Computed values

La2Ir3NiAs2P2 (space group P2), 2 + 2 superlattice by r²SCAN => mean separation ⟨d⟩ between phosphorus and its 4 closest neighbors 2.368 Å, mean separation ⟨d⟩ between arsenic and its 4 closest neighbors 2.517 Å
tetragonal SiS2 (space group I-42d) by HSEsol => calculated band gap 4.10 eV
Cs3Rb3TeSe5 (space group P31m), 2 + 2 superlattice by HSE06 => median photon energy hν for optical transitions 6.917 eV
RhY (space group #194) by HSE06 => formation energy from the elements -0.95 eV/atom [experiment: RhY (Pm-3m): formation enthalpy = -152 kJ/mol]
Bi2Po2S, two-dimensional (2D) nanosheet, two layers, parallel, Po over Bi by HSE06+D3 => calculated band gap 0.81 eV
Ru2Ta5V5 (space group #47), 1 + 1 superlattice by HISS => calculated band gap 0.00 eV
RbKNb2O6 (space group Amm2), 2 + 2 superlattice by r²SCAN => atomic volume 13.4 Å^3/atom
PbSe2 (space group I4/mcm) by r²SCAN => atomic volume 27.3 Å^3/atom
Al2Co2Pt2TaTi (space group #25), 1 + 1 superlattice by PBEsol => atomic volume 13.9 Å^3/atom
CdPb2S4Sn (space group #10) by PBEsol => atomic volume 23.6 Å^3/atom
NiAuAg2 (space group R3m) by v2-sregTM => electronic DOS in a window of about ±0.4 eV centered on the Fermi energy 0.716 states/eV per atom, electron spin polarization in an energy window around EF -39.89 %, highest spin moment of any atom 0.410 μB
Cu3Ni3Sn2 (space group #187), 1 + 1 superlattice by r²SCAN => spectral reflectance at 589 nm 52.96 %, optical constant n at 589 nm 2.526, optical constant n at 193 nm 1.516, absorption index k at 193 nm 2.115